Computed values

[DFT (PBEsol)] orthorhombic Mo1 O9 W2 in #65, +1.2% biaxial strain in the (001) plane: average volume per atom = 15.4 Å³/atom
[DFT (PBEsol)] orthorhombic ordered NiGe₀.₅Si₀.₅ in #26, +3% biaxial strain in the (001) plane: average volume per atom = 12.9 Å³/atom
[DFT-LDA] CdGe2SnTe5 in P3m1, on the lattice of ZnGe2SnTe5: calculated band-gap energy = 0.00 eV
[HSE06@PBE] Mg2Zn3O5 in Cm, +1.5% uniaxial strain along [100], other dimensions held: calculated E_g (direct) = 3.409 eV; vs measured: Zn0.6Mg0.4O (alloy, wurtzite, P63mc): optical gap 4.35 eV (film, 298 K, direct-gap plot, excitonic edge, barrier layer, optical transmittance)
[DFT (PBE)] CuPt-ordered InGaAs2 in R3m, +1% biaxial strain in the (0001) plane, other dimensions held (remark: without LO-TO splitting): highest phonon wavenumber at q = 0 (without LO–TO splitting) = 231 cm-1
[DFT-LDA] monoclinic ordered Hf₀.₅Ti₀.₅O₂ in #5, +1% biaxial strain in the (001) plane: calculated band-gap energy = 2.50 eV; vs measured: Hf0.5Ti0.5O2 (orthorhombic, Pbcn): optical gap 3.42 eV (film, annealed, indirect allowed transition, XPS Hf:Ti 0.38:0.62, optical absorption)
[HSE06@PBE] ordered Sb₂Se₁.₅Te₁.₅, two-dimensional (2D) nanosheet, +2.25% uniaxial strain along a shortest lattice vector, other dimensions held: calculated E_g (direct) = 1.196 eV
[DFT (PBEsol)] spinel Co₃O₄, +1.6% biaxial strain in the (111) plane: average volume per atom = 9.2 Å³/atom; vs measured: unstrained Co3O4 (Fd-3m): volume 9.37 Å³/atom (diffraction)
[BLYP] CrZrHfN3 in I4mm, on the lattice of CrTiHfN3: electronic density of states near the Fermi level (within about 0.2 eV) = 0.353 states/eV per atom, spin polarization near E_F = 5.23 %, maximum spin magnetic moment on a single atom = 2.457 Bohr magnetons
[DFT (PBE)] monoclinic Al2 Be2 Pd1 Zn1 in #6: mass per unit volume = 4.642 g/cm³, mean nearest-neighbour distance = 2.344 Å, lattice constant a = 5.702 Å, lattice parameter b = 5.220 Å, c-axis lattice parameter = 6.454 Å, interaxial angle β in the conventional cell = 114.8 °
[DFT (PBEsol)] orthorhombic Al2 As1 B4 P5 in #25: lowest Γ-point phonon frequency excluding acoustic modes (imaginary reported as negative) = 82.56 cm-1
[DFT (PBEsol)] tetragonal Ga2 K1 Na1 Te4 in #97: lowest Γ-point phonon frequency excluding acoustic modes (imaginary reported as negative) = 50.31 cm-1
[DFT (PBEsol)] tetragonal Cs3 Nb1 O8 in #121: mass per unit volume = 4.624 g/cm³, mean nearest-neighbour distance = 1.894 Å, lattice constant a = 7.372 Å, c-axis lattice parameter = 8.188 Å, average distance from the Cs site to its first coordination shell = 3.182 Å; vs measured: a = 7.395 Å (powder X-ray diffraction)
[MACE-MPA-0 (machine-learned potential)] rhombohedral ordered MnSe₀.₅Te₀.₅ in #166: average volume per atom = 22.0 Å³/atom
[WC] hexagonal Co3 Ge1 Hf3 Si2 in #174: magnetic moment per atom = 0.02 μ_B/atom
[r2SCAN meta-GGA] orthorhombic Mo1 Si6 W2 in #21, +2.4% uniaxial strain along [100]: strain energy per atom = 9.244 meV atom⁻¹, tension-positive uniaxial stress = 8.933 GPa
[optB88-vdW] monoclinic Cl1 I2 P3 Sn6 in #12, at 0.5 GPa: electronic density of states near the Fermi level (within about 0.4 eV) = 0.125 states/eV per atom
[DFT (PBE)] LaYGa2O6 in R32, +1% uniaxial strain along [0001]: calculated E_g (direct) = 3.931 eV
[DFT-LDA] hexagonal ordered AlSe₀.₅S₀.₅ in #187: calculated E_g (direct) = 2.228 eV
[HSEsol] CaTiO3 in P4mm: calculated band-gap energy = 3.76 eV; vs measured: CaTiO3 (Pnma): band gap 3.62 eV
[SevenNet-0 (machine-learned potential)] monoclinic Ir2 Ni1 Pt1 Si4 in #6, -1.2% biaxial strain in the (100) plane: average volume per atom = 13.9 Å³/atom
[GW (G₀W₀@PBE)] orthorhombic Al1 As1 In1 Sb1 in #25: calculated band-gap energy = 0.62 eV
[PET-OMat-S (machine-learned potential)] NaLiCu2Se2 in P4mm: heat of formation = -0.62 eV atom⁻¹
[DFT (PBEsol)] trigonal N2 Ta1 V1 in #156: average volume per atom = 11.6 Å³/atom
[SevenNet-l3i5 (machine-learned potential)] rhombohedral Bi1 Ga1 Pd3 S2 in #166, +3% biaxial strain in the (10-10) plane: average volume per atom = 19.7 Å³/atom
[PET-OMAD-S (machine-learned potential)] trigonal As1 O6 Pb1 Sb1 in #149, +1.2% biaxial strain in the (0001) plane: average volume per atom = 14.0 Å³/atom
[PBE+D3(BJ)] hexagonal ordered InSe₀.₅S₀.₅ in #187: average volume per atom = 27.4 Å³/atom
[DFT (PBE)] trigonal ordered Sn₀.₂₅Si₀.₇₅ in #156, on the lattice of GeSi3: electronic density of states near the Fermi level (within about 0.2 eV) = 0.103 states/eV per atom, arithmetic mean of the Voigt and Reuss shear moduli = 39.37 GPa, Young's modulus (Voigt–Reuss–Hill average) = 105.8 GPa, C11 = 165.3 GPa, C12 = 98.13 GPa, C13 = 66.91 GPa
[HSE06@PBE] tetragonal Ca1 Cl2 H2 Rb2 in #123: calculated E_g (direct) = 4.980 eV
[DFT (PBEsol)] tetragonal F4 K1 Mg1 Na1 in #107, -2.4% biaxial strain in the (001) plane: average electron effective mass = 0.57 m₀
[revPBE] rhombohedral Co3 Mn1 in #166: electronic density of states near the Fermi level (within about 0.2 eV) = 1.093 states/eV per atom, mean magnitude of the group velocity on the Fermi surface = 2.953 10⁵ m/s, spin polarization near E_F = -42.54 %, maximum spin magnetic moment on a single atom = 2.841 Bohr magnetons; vs measured: Co0.75Mn0.25 (alloy, Fm-3m): ordered moment 0.6 μB (for Co, average moment)
[HSE06@PBE] tetragonal ordered Zr₀.₅Hf₀.₅O₂ in #119, -1.5% biaxial strain in the (001) plane: calculated E_g (direct) = 6.464 eV